First-principles data

| Formula | Space group | Case | Method | Remark | Result | measured |
|---|---|---|---|---|---|---|
| D03 Ni$_{3}$Sb | - | - | revPBE | - | cell volume per atom 13 Å3/atom | Ni3Sb (Pmmn): volume 13.02 Å³/atom (diffraction) |
| layered hexagonal AlN | P6$_{3}$/mmc, no. 194 | started as P63/mmc | GGA-PBE | - | ρ 3.422 g/cc; avg. NN distance r$_{NN}$ 1.912 Å; unit-cell edge length a 3.312 Å; lattice parameter c 4.187 Å; smallest separation between any aluminum atom and another atom 1.912 Å | AlN (hexagonal, P63mc): density 3.28 g/cm³ |
| HfTi3Si4 | Pm | +2.25% shear strain between [100] and [010] | LAK | - | D(E) averaged from about 0.4 eV below to about 0.4 eV above E$_{F}$ 0.333 states/eV per atom | - |
| HfNbN$_{2}$ | C2/m, no. 12 | - | GGA-PBEsol | - | cell volume per atom 11 Å3/atom | - |
| Ruddlesden–Popper Sr$_{3}$Fe$_{2}$O$_{5}$F$_{2}$ | - | - | PBE+U | - | formation enthalpy -2.9 eV atom⁻¹ | - |
| rock-salt InN | Fm-3m | - | LAK | - | incompressibility 171 GPa | bulk modulus 170 GPa (rocksalt) |
| MoFeB | P-62m, no. 189 | - | MACE-MPA-0 (machine-learned potential) | without LO-TO splitting | highest-frequency Γ mode without LO–TO splitting 504 cm^-1 | - |
| Mn$_{2}$Te$_{3}$O$_{9}$ | P6$_{3}$/m, no. 176 | - | PBE+U | - | maximum atom-resolved spin moment 4.080 Bohr magnetons | - |
| In$_{2}$GaAl$_{3}$P$_{2}$N$_{4}$ | P1, no. 1 | +3.6% biaxial strain in the (001) plane, other dimensions held | rev-vdW-DF2 | doubtful | directional harmonic mean hole mass ⟨1/m$_{h}$*⟩⁻¹ 0.301 m0 | - |
| AlYO$_{3}$ | P3m1, no. 156 | +2% biaxial strain in the (0001) plane | GGA-PBEsol | without LO-TO splitting | highest-frequency Γ mode without LO–TO splitting 723 cm^-1 | - |
| rutile FeF2 | P42/mnm | - | r²SCAN | - | maximum atom-resolved spin moment 3.683 Bohr magnetons | ordered moment 4 μB (for Fe, 23 K) |
| GeSi5C5Sn | P3m1 | +1.2% biaxial strain in the (0001) plane | rev-vdW-DF2 | - | cell volume per atom 13 Å3/atom | - |
| In2GaAlN4 | Cm | +1% uniaxial strain along [100] | GGA-PBE | - | cell volume per atom 14 Å3/atom | - |
| Al$_{3}$Sb$_{2}$P | I-4m2, no. 119 | - | GGA-PBE | - | Hill-averaged shear modulus G$_{H}$ 33.02 GPa; E$_{Hill}$ 83.24 GPa; C$_{11}$ 109.3 GPa; C$_{12}$ 23.53 GPa; C$_{13}$ 42.31 GPa | - |
| ordered Mg$_{0.5}$Cd$_{0.5}$Te | P3m1, no. 156 | at 8 GPa | PBEsol+D3(BJ) | - | ε$_{∞}$ (isotropic average) 7.000; long-wavelength index of refraction (isotropic average) 2.646 | - |
| ScCa2BiO6 | P4/mmm | - | MACE-MPA-0 (machine-learned potential) | - | formation enthalpy -2.4 eV atom⁻¹ | - |